DFT results

cubic IrPS in No. 198 by HSE => calculated bandgap energy 2.86 eV
hexagonal Zr2Ga in No. 194 by r2SCAN+D3(BJ) => E_form -0.52 eV atom⁻¹; vs expt.: Zr2Ga (I4/mcm): formation enthalpy = -160.2 kJ/mol (powder, high-temperature direct synthesis calorimetry)
Ba2BiNbO6 in C2/m by HSE => E_form -2.50 eV atom⁻¹
BeScAlSe4 in I-4 by BEEF-vdW => B_0 39 GPa
monoclinic Sn5SiN8 in No. 6 by GGA-PBEsol => effective mass of electrons 0.16 m0
orthorhombic MnCo2Sn3 in No. 65, (100) plane strained biaxially by +2% by GGA-PBEsol => D(E) averaged from about 0.2 eV below to about 0.2 eV above E_F 0.627 states/eV per atom, spin polarisation in the vicinity of the Fermi level -26.19 %, highest spin moment of any atom 2.600 μB, E(ε) − E(0) 10.04 meV/atom, average in-plane stress (tensile positive) 4.777 GPa
tetragonal BaIn2Ga2 in No. 139, (110) plane strained biaxially by +2.4% by PET-MAD-S 1.6 (machine-learned potential) => cell volume per atom 26.7 Å^3/atom
WMo2O8 in P-3m1 by rVV10 => B_0 43 GPa
rhombohedral Fe5W3 in No. 155 by PET-OMat-S (machine-learned potential) => cell volume per atom 13.0 Å^3/atom
monoclinic BaSrMg2Zn4Ge4 in No. 12 by GGA-PBEsol => E_form -0.36 eV atom⁻¹
InGaAl2Sb4 in Cm by AM05 => hole effective mass (harmonic mean over directions) 0.077 m0
trigonal calcium metatantalate in No. 162 by GGA-PBEsol => ε_s 20.2; vs expt.: CaTa2O6 (phase not stated): static permittivity = 21.2 (microwave dielectric ceramic)
trigonal TiZr2MoN4 in No. 156, lattice parameters set to TiNb2MoN4 values by BLYP => D(E) averaged from about 0.2 eV below to about 0.2 eV above E_F 0.693 states/eV per atom, highest spin moment of any atom 0.001 μB
orthorhombic Ta4Nb4CoRu in No. 65 by r2SCAN+rVV10 => E_form -0.15 eV atom⁻¹
monoclinic NiPtAu2 in No. 10 by r²SCAN => calculated bandgap energy 0.00 eV
orthorhombic B3NP2 in No. 44 by evGW@r2SCAN => calculated bandgap energy 1.75 eV
Cd3ZnSe4 in Amm2, +1.2% shear strain between [010] and [100] by r²SCAN => E(ε) − E(0) 0.125 meV/atom, shearing stress 0.123 GPa
half-Heusler TiPtGe in No. 216 by evGW0@r2SCAN => calculated lowest direct bandgap 2.386 eV
monoclinic InGa2BAs4 in No. 8 by r²SCAN => lattice parameter a 13.09 Å, lattice parameter b 3.919 Å, c lattice constant 6.842 Å, mass density 5.417 g/cm3, mean nearest-neighbour (NN) spacing 2.295 Å, angle between the a and c axes of the conventional cell 99.47 degrees
LaAgCdAs2 in P3m1 by PET-OMat-S (machine-learned potential) => cell volume per atom 24.7 Å^3/atom
monoclinic K2SbBr5 in No. 5 by rMS-RPBEl => cell volume per atom 50.5 Å^3/atom
rhombohedral calcium stannate in No. 148, -3% strain along [11-20], no Poisson relaxation by r2SCAN+D3(BJ)-ATM => calculated bandgap energy 4.05 eV; vs expt.: unstrained CaSnO3 (R-3): band gap = 4.4 eV (powder, optical absorption)
baddeleyite-type hafnium oxide, +2% biaxial (010) strain at constant perpendicular cell length by GGA-PBEsol => E(ε) − E(0) 11.35 meV/atom, average in-plane stress (tensile positive) 8.417 GPa
tetragonal Mg4S2SeTe in No. 121 by r²SCAN => cell volume per atom 26.0 Å^3/atom